PBE predicts that Pb2Cs2Cl3I3 [P-4m2] has a lattice constant a of 6.098 Å, a lattice constant c of 12.25 Å, a density of 4.255 g/cm³ and a mean distance to the nearest neighbour of 3.220 Å.
PBEsol predicts that CdHgZn2Te4 [R3m] (+0.75% biaxial strain in the (0001) plane) has a lattice constant a of 4.475 Å, a lattice constant c of 43.48 Å, a density of 6.304 g/cm³, a mean distance to the nearest neighbour of 2.697 Å, a shortest distance from Cd to its first shell of neighbours of 2.782 Å and a longest distance from Cd to its first shell of neighbours of 2.807 Å.
r2SCAN predicts that GeSiN2O [Cc] has a lattice constant a of 9.125 Å, a lattice constant b of 5.635 Å, a lattice constant c of 4.985 Å, a density of 3.751 g/cm³, a mean distance to the nearest neighbour of 1.692 Å and a β of the conventional cell of 90.76 °.
PBEsol predicts that TiCsBr3 [P6_3/mmc] (under biaxial strain of +3% in the (0001) plane) has a lattice constant a of 7.922 Å, a lattice constant c of 5.773 Å, a density of 4.451 g/cm³, a mean distance to the nearest neighbour of 2.858 Å, a shortest distance from Br to its first shell of neighbours of 2.640 Å and a longest distance from Br to its first shell of neighbours of 2.640 Å. As measured, unstrained TiCsBr3 (hexagonal, P63/mmc) has a = 7.64, c = 6.16 Å.
PBEsol predicts that TiHfSr2O6 [P4mm] (under biaxial strain of +1.5% in the (001) plane) has a lattice constant a of 5.709 Å, a lattice constant c of 4.044 Å, a density of 6.269 g/cm³, a mean distance to the nearest neighbour of 2.095 Å, a shortest distance from Sr to its first shell of neighbours of 2.719 Å and a longest distance from Sr to its first shell of neighbours of 3.004 Å.
PBE predicts that ReK2F4Cl2 [P4/mmm] has a lattice constant a of 4.330 Å, a lattice constant c of 10.74 Å, a density of 3.392 g/cm³ and a mean distance to the nearest neighbour of 2.488 Å.
PBE gives Al4P3As [Cm] (+2.4% biaxial strain in the (001) plane) a lattice constant a of 13.35 Å, a lattice constant b of 4.026 Å, a lattice constant c of 6.711 Å, a density of 2.589 g/cm³, a mean distance to the nearest neighbour of 2.412 Å and a shortest distance from P to its first shell of neighbours of 2.387 Å.
PBE predicts that Y2GeSiO7 [Pm] (-2% biaxial strain in the (001) plane) has a lattice constant a of 5.105 Å, a lattice constant b of 7.994 Å, a lattice constant c of 7.654 Å, a density of 4.424 g/cm³, a mean distance to the nearest neighbour of 1.782 Å and a shortest distance from Y to its first shell of neighbours of 2.209 Å.
PBEsol gives trigonal magnesium antimonide a lattice constant a of 4.552 Å, a lattice constant c of 7.175 Å, a density of 4.081 g/cm³ and a mean distance to the nearest neighbour of 2.874 Å. When it is measured, a = 4.573, c = 7.229 Å (trigonal A-type La2O3 structure, 298 K) and the density is 4.088 g/cm³ (α).
r2SCAN gives La2IrIn8 [P4/mmm] a lattice constant a of 4.732 Å, a lattice constant c of 12.43 Å, a density of 8.287 g/cm³, a mean distance to the nearest neighbour of 3.080 Å, a shortest distance from La to its first shell of neighbours of 3.313 Å and a longest distance from La to its first shell of neighbours of 3.785 Å. As measured, it has a = 4.703, c = 12.36 Å (powder X-ray diffraction of In-flux-grown crystals).
PBE gives wurtzite CdTe [P63mc] a lattice constant a of 4.658 Å, a lattice constant c of 7.639 Å, a density of 5.552 g/cm³, a mean distance to the nearest neighbour of 2.855 Å, a shortest distance from Te to its first shell of neighbours of 2.855 Å and a longest distance from Te to its first shell of neighbours of 2.861 Å. Measurements on it find a = 4.57, c = 7.47 Å (hexagonal) and a density of 5.9 g/cm³ (wurtzite, 300 K).
PBE predicts that LiZnPS4 [I-4] has a lattice constant a of 5.817 Å, a lattice constant c of 9.089 Å, a density of 2.500 g/cm³, a mean distance to the nearest neighbour of 2.164 Å, a shortest distance from S to its first shell of neighbours of 2.067 Å and a longest distance from S to its first shell of neighbours of 2.067 Å. Experimentally, it has a = 5.738, c = 8.914 Å (diffraction).